Computed values

At the DFT (r2SCAN) level, BiIn2SbTe6 [Pm, #6] (-1.5% biaxial strain in the (001) plane) (remark: doubtful: the gap is so narrow that the bands may be crossed or inverted) shows a calculated direct band gap of 0.414 eV. According to MS1, T′-lanthanum cuprate [I4/mmm, #139] (-2.25% biaxial strain in the (100) plane) has a mean atomic volume of 14.0 Å³/atom. In experiments on unstrained La2CuO4 (Cmce), the volume is 13.63 Å³/atom (diffraction). At the SevenNet-0 (machine-learned potential) level, Li2Mg [Cmcm, #63] shows a mean atomic volume of 20.3 Å³/atom. At the PBEsol+D3(BJ) level, NaCP [Cc] shows a mean atomic volume of 19.0 Å³/atom. According to DFT (PBEsol), RuCu3 [I4/mmm, #139] has a compression modulus of 204 GPa. According to hybrid DFT (HSE06), Cd3HgSe4 [P3m1] has a calculated direct band gap of 0.947 eV. At the DFT (PBEsol) level, ZrAg5 [P4/mmm] shows a compression modulus of 116 GPa. At the hybrid DFT (HSE06) level, La4Ti3O12 [R-3] (+2.25% biaxial strain in the (0001) plane, other dimensions held) shows a calculated band gap of 4.43 eV. Experimentally, unstrained La4Ti3O12 (R-3) has a band gap of 3.95 eV (powder, diffuse reflectance onset). At the rVV10 level, 1T-titanium ditelluride (+1.5% uniaxial strain along [1-100]) shows a lowest ω_opt(Γ) (< 0 if imaginary) of 94.92 cm^-1. According to DFT (r2SCAN), Sn3SiO8 [C2/m] (remark: without LO-TO splitting) has a highest optical phonon frequency at Γ of 806 cm^-1. According to PET-OMAD-S (machine-learned potential), Cs2HgGeSe4 [I-42m, #121] has a Hill shear modulus of 9.16 GPa, a VRH Young's modulus of 23.79 GPa, a C11 of 33.05 GPa, a C12 of 10.43 GPa, a C13 of 6.66 GPa and a C33 of 71.61 GPa. According to r2SCAN+D3(BJ), ordered LiCl0.5Br0.5 [P-4m2, #115] (at 0.5 GPa) (remark: without LO-TO splitting) has a highest optical phonon frequency at Γ of 402 cm^-1. According to PET-OMat-S (machine-learned potential), ordered LiMg0.5Zn0.5As [P-4m2, #115] has a compression modulus of 52 GPa. According to PET-OMAD-S+D3(BJ) (machine-learned potential), Ga4As2PSb [I-4] has a formation energy of -0.22 eV/atom. At the hybrid DFT (HSE06) level, Tl2PbBr2I2 [C2/m, #12] shows a formation energy of -0.89 eV/atom. At the DFT (PBEsol) level, GaAsSSe3 [P1, #1] (on the lattice of InAsSSe3) shows a lowest ω_opt(Γ) (< 0 if imaginary) of 35.30 cm^-1. At the B3LYP level, ordered SnSe0.5S0.25Te0.25 [Cmmm, #65] (on the lattice of Pb4Se2STe) shows a calculated direct band gap of 0.769 eV. According to DFT (PBEsol), MoAuAl [I4mm] has a mean atomic volume of 15.5 Å³/atom. According to EAM (force field), TaWMo2 [Cmmm, #65] has a mean atomic volume of 16.2 Å³/atom. According to DFT (LDA), CaMgS2 [P4/mmm, #123] has a calculated direct band gap of 2.160 eV. According to PET-OMAD-S (machine-learned potential), InAl2P3 [I-4m2, #119] (at 8 GPa) has a mean atomic volume of 20.2 Å³/atom. According to DFT (r2SCAN), Mg2PbSiP4 [I-4, #82] has a formation energy of -0.37 eV/atom. According to hybrid DFT (HSE06), LaZrZn6 [P-6m2] has an average DOS within approximately ±0.2 eV of the Fermi level of 0.415 states/eV per atom. According to hybrid DFT (HSE06), La3Y3In3Mg2Al [Imm2, #44] has an average DOS within approximately ±0.4 eV of the Fermi level of 0.478 states/eV per atom. At the WC level, SrLiCu2 [R-3m, #166] (remark: doubtful) shows an average DOS within approximately ±0.2 eV of the Fermi level of 0.365 states/eV per atom. At the hybrid DFT (HSE06) level, ZrNi2Si2 [I4/mmm] (-2.25% biaxial strain in the (110) plane) shows a lowest ω_opt(Γ) (< 0 if imaginary) of 165.8 cm^-1. At the LDA+SOC level, Sc2HfNbGe2 [P-4m2, #115] shows an average DOS within approximately ±0.2 eV of the Fermi level of 0.840 states/eV per atom. At the B3LYP+SOC level, ordered Hg0.25Zn0.75Se [P-43m, #215] (on the lattice of HgZn3S4) shows a lowest ω_opt(Γ) (< 0 if imaginary) of 27.32 cm^-1. According to SevenNet-l3i5 (machine-learned potential), CoPt2Ni [P2/m] (+2.4% biaxial strain in the (001) plane) has a lowest ω_opt(Γ) (< 0 if imaginary) of 51.15 cm^-1. According to DFT (r2SCAN), NaBiHf2O6 [Imm2] (+2% uniaxial strain along [001], other dimensions held) (remark: without LO-TO splitting) has a highest optical phonon frequency at Γ of 788 cm^-1. At the hybrid DFT (HSE06) level, TiSiC2 [R3m, #160] (-1% biaxial strain in the (0001) plane) shows a calculated direct band gap of 1.913 eV, a total energy per atom referenced to zero strain of 3.240 meV per atom and a half-trace of the in-plane stress tensor (compression negative) of -4.551 GPa. According to DFT (PBEsol), VMoSi3Ge [Cm, #8] (+1.5% biaxial strain in the (100) plane) (remark: without LO-TO splitting) has a highest optical phonon frequency at Γ of 400 cm^-1.